| compound | symmetry | system | method | remark | result | experiment |
|---|---|---|---|---|---|---|
| vysotskite (PdS) | #84 | arsenic incorporated on the sulfur sublattice, 1 in 16 | PET-OMat-S (machine-learned potential) | - | substitution energy 0.88 eV | - |
| (110)-oriented InP surface | - | 10.4 Å film | HSE06@PBE | - | electron affinity 3.94 eV | electron affinity 4.4 eV ((110) face, derived from the photoelectric threshold) |
| (110)-oriented double perovskite Cs$_2$AgInF$_6$ surface | - | 9.6 Å film | DFT (LDA) | - | IP 6.33 eV | - |
| (100)-oriented Si$_5$C$_3$Ge$_2$ surface | #5 | 3.8 Å film | DFT (LDA) | doubtful: it includes the strain energy of another functional's geometry | E$_{surf}$ 1.82 J/m² | - |